Calculated properties

Compound  Symmetry  Case  lab value  Method  Remark  Result
TiRuRhSn  F-43m  -  -  r2SCAN meta-GGA  -  average DOS within approximately ±0.2 eV of the Fermi level 1.126 states/eV per atom; mean carrier speed at the Fermi energy 1.935 10⁵ m/s; direction-averaged Drude plasma frequency 2.969 eV; ρ × λ (directional average) 11.72 10⁻¹⁶ Ω m²
Nb₂Pt₃  I4/mmm  -  -  PET-OMat-S (machine-learned potential)  -  lowest zone-center optical phonon frequency (negative if imaginary) 67.87 cm⁻¹
Sc₃Rh₃FeCo₂Cd₃  Imm2  -  -  DFT (PBEsol)  -  ΔH_f -0.3 eV per atom
thortveitite-type In₂Si₂O₇  -  uniaxially strained by +2% along [001]  -  PET-MAD-S 1.6 (machine-learned potential)  -  strain-induced change in total energy 2.183 meV/atom; uniaxial tensile stress (negative in compression) 2.965 GPa
SrAg₅  P6/mmm  ε_biax = +3% in the (11-20) plane  -  r2SCAN meta-GGA  -  out-of-plane strain normal to (11-20) -2.827 %
Li₃VTe₄  P-43m  -  -  DFT-LDA  -  calculated band gap E_g 0.8 eV
Na2SiP2  Ibam  -  -  r2SCAN meta-GGA  -  static dielectric constant 13
B19 WIr  Pmma  -2.25% biaxial strain in the (010) plane, other dimensions held  -  HSE06 hybrid DFT  -  average DOS within approximately ±0.2 eV of the Fermi level 0.443 states/eV per atom; mean carrier speed at the Fermi energy 6.875 10⁵ m/s; strain-induced change in total energy 45.70 meV/atom; mean in-plane normal stress in the tension-positive convention -23.46 GPa
BaPbF₄  P4/mmm  -  -  HSE06 hybrid DFT  -  effective mass of electrons 0.52 m₀
YAgSn  F-43m  -  -  HSE06 hybrid DFT  -  calculated band gap E_g 0.0 eV
LaRu₂Si₂N  I4/mmm  uniaxially strained by +1.5% along [110]  -  r2SCAN meta-GGA  without LO-TO splitting  maximum zone-center phonon frequency (no LO-TO splitting) 975 cm⁻¹
Li2SiSe3  Imm2  -  -  r²SCAN-L  -  effective mass of electrons 0.43 m₀
MgInNO  Pmc2₁  -  -  TASK  doubtful  directionally averaged hole effective mass (harmonic mean) 1.573 m₀
MoS₂  R-3m  -  -  rVV10  -  average DOS within approximately ±0.4 eV of the Fermi level 0.501 states/eV per atom; frequency of the highest optical mode at Γ in the computed cell 375.7 cm⁻¹
Ta2CrCu  Fm-3m  -  -  HSE06 hybrid DFT  -  elastic stiffness c44 57.64 GPa; ν_H 0.381; longitudinal sound speed in the polycrystalline material 4.679 km s⁻¹; polycrystalline transverse sound velocity 2.053 km s⁻¹; Debye temperature from elastic constants 280.7 K
rutile-type SiO₂  -  uniaxially strained by -3% along [100]  unstrained SiO2 (P42/mnm): thermal conductivity = 80 W/(m K) (single crystal, 295 K, time-domain thermoreflectance)  PET-OMAD-S+D3(BJ) (machine-learned potential)  -  average κ_L at room temperature 101.6 W/mK; κ_L perpendicular to c at room temperature 86.03 W/mK; lattice thermal conductivity in the c direction at room temperature 132.7 W/mK; κ_l,avg (300 K, no isotope scattering) 104.3 W/mK
NbAs  I4₁md  shear strain of +5.4% between the [100] and [001] directions  -  PBEsol+DMFT  -  largest long-lived d-shell local moment in the paramagnetic state 0.046 μ_B; max. instantaneous d moment 1.732 μ_B; quasiparticle mass renormalization 1.091
HfSc₃Ga₄Sb₄  I4mm  cell parameters taken from HfTi₃Ga₄Sb₄  -  r2SCAN meta-GGA  without LO-TO splitting  maximum zone-center phonon frequency (no LO-TO splitting) 319 cm⁻¹
Ba₂RuRhPb₂  P-4m2  -  -  PET-MAD-S 1.6 (machine-learned potential)  -  arithmetic mean of the Voigt and Reuss shear moduli 19.51 GPa; Young's modulus (Voigt–Reuss–Hill average) 49.58 GPa; elastic stiffness c11 77.22 GPa; elastic stiffness c12 30.89 GPa; elastic stiffness c13 21.21 GPa; elastic stiffness c33 42.04 GPa
CdTe  P6₃/mmc  -  -  LDA+SOC  -  average DOS within approximately ±0.2 eV of the Fermi level 0.246 states/eV per atom; mean carrier speed at the Fermi energy 4.979 10⁵ m/s
Ta₃Ru₄Cu  Pmmm  +4.5% [001] uniaxial strain, lateral dimensions fixed  -  MACE-MPA-0 (machine-learned potential)  -  strain-induced change in total energy 33.04 meV/atom; uniaxial tensile stress (negative in compression) 14.32 GPa
AgCuGa₂S₂Te₂  C2  -  -  HSE06 hybrid DFT  -  calculated band gap E_g 1.4 eV
CdY3N  Pmmm  -  -  HSE12s  -  lowest zone-center optical phonon frequency (negative if imaginary) 61.31 cm⁻¹
InGa₂P₃  P3m1  ε_biax = -0.8% in the (0001) plane  -  PBEsol on HSE06 bands with spin–orbit coupling  -  300 K electron mobility averaged over x, y and z 2599 cm²/(V s); mean mobility of electrons parallel to the strained plane at room temperature 2592 cm²/(V s); 300 K electron mobility, perpendicular to the plane of strain 2612 cm²/(V s); one-third of the trace of the hole mobility tensor at room temperature 210.7 cm²/(V s); average hole drift mobility in the plane of strain at room temperature 281.6 cm²/(V s); out-of-plane hole mobility at room temperature (normal to the strain plane) 69.04 cm²/(V s)
NbIr  P2₁/m  -  -  DFT (PBEsol)  -  λ_e-ph 0.658; 300 K electron mean free path 4.807 nm
CuPb2As3  Cc  -  -  HISS+SOC  -  calculated band gap E_g 0.0 eV
SnO2  Pnma  on the lattice of TiO2  unstrained SnO2 (P42/mnm): band gap = 3.6 eV (bulk)  DD-PBE0  -  calculated band gap E_g 4.9 eV
GaSeS  Pmna  -  -  TASK  -  calculated band gap E_g 2.1 eV
Au2Cu3  I4/mmm  at 3 GPa  -  PET-OMat-S (machine-learned potential)  -  lowest zone-center optical phonon frequency (negative if imaginary) 80.63 cm⁻¹
HfAs₂O₆F₂  P-3m1  -  -  HSE06+D3  -  calculated band gap E_g 5.9 eV
Cu₂MnGeS₂Te₂  Fmm2  -  -  HSE06 hybrid DFT  -  ΔH_f -0.4 eV per atom
Zn₂GeO₄  I-42m  -  Zn2GeO4 (R-3): volume = 13.41 Å³/atom (diffraction)  PET-OMat-S (machine-learned potential)  -  mean atomic volume 14 Å^3/atom